Q: What does WC give for CaCN2 (space group R-3m, #166) (+0.75% equibiaxial strain in (0001))?
A: The volume is 14.5 Å³/atom.
Experiment gives unstrained CaCN2 (R-3m) a volume of 14.54 Å³/atom (diffraction).

Q: What does PET-OMAD-S (machine-learned potential) give for A15 Mo3Si?
A: The volume is 14.3 Å³/atom.
In the lab, it shows a volume of 14.61 Å³/atom (diffraction).

Task: estimate the PBE+D2 result for cubic BAs (space group F-43m, #216) (+1.2% equibiaxial strain in (111)).
Answer: volume 13.9 Å³/atom
Measurements on unstrained BAs (F-43m) find a volume of 13.63 Å³/atom (diffraction).

Task: estimate the MS2 result for Au (space group Fm-3m, #225) (under 3 GPa pressure).
Answer: volume 16.6 Å³/atom
In experiments on Au (Fm-3m) at ambient pressure, the volume is 16.96 Å³/atom (diffraction).

Q: What does DFT-PBEsol give for rocksalt NaCl (space group Fm-3m, #225) (under 2 GPa pressure)?
A: The volume is 20.5 Å³/atom.
Measurements on NaCl (Fm-3m) at ambient pressure find a volume of 22.43 Å³/atom (298 K, diffraction).

Q: What does DFT (LDA) give for zincblende HgTe?
A: The volume is 33.2 Å³/atom.
Measurements on it find a volume of 34.01 Å³/atom (diffraction).

Task: estimate the DFT (LDA) result for MgBeSe2 (space group P3m1, #156).
Answer: volume 20.7 Å³/atom

Task: estimate the DFT-PBEsol result for HfZrCN (space group P3m1).
Answer: volume 12.1 Å³/atom